First-principles data

Hf2O (P42/mnm) was studied in HSE, where its V/N equals 15.5 A^3/atom.
C4S6 (P21/c) (at 1.5 GPa) was studied in rVV10, where its V/N equals 17.3 A^3/atom.
Experimentally, unstrained V2MoO8 (Cmm2) has a volume of 13.18 Å³/atom (diffraction). V2MoO8 (Cmm2) (-1.5% uniaxial strain along [100]) was studied in r²SCAN, where its V/N equals 13.0 A^3/atom.
Within r²SCAN+rVV10, C3H3BrN2O3 (P21/m) (ε_biax = -1% in the (001) plane) is found to have a V/N of 11.2 A^3/atom.
Experimentally, TiPdGe (P-62m) has a volume of 15.52 Å³/atom (293 K, diffraction). TiPdGe (P-6m2) was studied in PET-OMat-S (machine-learned potential), where its V/N equals 15.6 A^3/atom.
Within rev-vdW-DF2, W2ReSSe5 (Cm) (ε_biax = +3% in the (001) plane) is found to have a V/N of 20.7 A^3/atom.
Ga2RuIr (Fm-3m) was studied in MACE-MPA-0 (machine-learned potential), where its V/N equals 14.0 A^3/atom.
Ti4CoNiAl5 (Pm) (ε_biax = -2% in the (010) plane) was studied in HSE, where its V/N equals 14.9 A^3/atom.
Y3Sc3C2 (C2/m) (C2/m order with 50% unlike pairs) was studied in r²SCAN, where its V/N equals 22.8 A^3/atom.
In4B3P7 (Imm2) was studied in r²SCAN, where its V/N equals 18.7 A^3/atom.
ZrNb3Se8 (R-3m) (ε_biax = -2.4% in the (0001) plane) was studied in rev-vdW-DF2, where its V/N equals 22.1 A^3/atom.
Within r²SCAN, Mn2Co3Ge (P-3m1) (under 6 GPa) is found to have a V/N of 11.2 A^3/atom.
Within GGA-PBEsol, InGa6P4Sb3 (Cm) (+0.5% uniaxial strain along [010]) is found to have a V/N of 24.1 A^3/atom.
Within PET-OMat-S (machine-learned potential), Co2Ni2Cu3 (Imm2) (under 16 GPa) is found to have a V/N of 10.4 A^3/atom.
Cs3SO4Cl (P-43m) was studied in GGA-PBEsol, where its V/N equals 27.4 A^3/atom.
CePd2Zn3 (P6/mmm) was studied in r²SCAN (remark: doubtful), where its V/N equals 17.6 A^3/atom.